Calculated properties

antifluorite lithium telluride (space group Fm-3m, No. 225) was studied in GGA-PBEsol, where its heat of formation equals -1.0 eV per atom. As measured, it has a formation enthalpy of -85 kcal/mol (298 K). Within r²SCAN+SOC, hexagonal NbMoS2Se2 (space group P-6m2, No. 187) is found to have a density of states within about 0.4 eV of the Fermi energy of 0.368 states/eV per atom. An antimony substitutional on tin (Sb_Sn) (site 1 of 3) in trigonal Au2CuSn3 (space group P-3m1, No. 164) (16.7% Sb) was studied in rSCAN, where its density of states within about 0.4 eV of the Fermi energy equals 0.364 states/eV per atom. Within PBE+D3, a (10-10) film of AuCuSb2 (about 11 Å thick, with In for the outermost Sb) is found to have an E_vac − EF of 4.0 eV. The (110) facet of zinc-blende TlBi (19.4 Å film) was studied in r²SCAN, where its E_vac − EF equals 4.3 eV. The (11-20) surface of InGaPAs (space group R3m) (4.1 Å film) was studied in PET-OMAD-S (machine-learned potential), where its surface energy equals 0.5 J m⁻². Within GGA-PBE, the (10-11) facet of hexagonal K3P (potassium phosphide) (space group P63/mmc, No. 194) (8.9 Å film) is found to have a surface energy of 0.2 J m⁻². Within LDA, molybdic oxide-II (space group P21/m, No. 11) is found to have a V/N of 12 Å^3/atom. Experiment gives MoO3 (Pnma) a volume of 12.69 Å³/atom (diffraction). Within HSE, a sheet of InTe (space group P63/mmc) (1 layer) is found to have a CBM depth below vacuum of 3.6 eV. The (001) facet of C49 hafnium disilicide (9.1 Å film) was studied in GGA-PBE, where its E_vac − EF equals 4.5 eV. Experiment gives HfSi2 (Cmcm) a work function of 4.51 eV (298 K). The (111) facet of cubic Ru (ruthenium metal) (space group Fm-3m, No. 225) (13.2 Å film) was studied in PET-MAD-S 1.6 (machine-learned potential), where its surface energy equals 2.3 J m⁻². Within GGA-PBEsol, the (010) surface of IrCu2Al3 (space group Cmmm) (6.3 Å film) is found to have a ⟨dNN⟩ of 2.574 Å, a geometric slab thickness excluding atomic radii of 4.298 Å and a smallest interatomic separation of 2.574 Å. monoclinic Al4GaP4Sb (space group Cm, No. 8) was studied in PBE0@PBE, where its calculated band gap equals 2.0 eV. Zn substituting for B in B2Te5 (space group I4/m) (12.5% Zn) was studied in PBEsol+U, where its calculated gap between the highest occupied and lowest unoccupied levels equals 0.000 eV. A neutral gallium vacancy (V_Ga) (4-fold site) in tetragonal K2Ga3 (space group I4/mmm, No. 139) (30-atom cell) was studied in r²SCAN, where its average outward displacement of the defect's nearest neighbors equals -0.128 Å and its maximum change in position of a host atom equals 0.208 Å. Within r²SCAN, the (0001) surface of alpha-Ti (space group P63/mmc) (4.6 Å film) is found to have a density of states within about 0.2 eV of the Fermi energy of 1.982 states/eV per atom.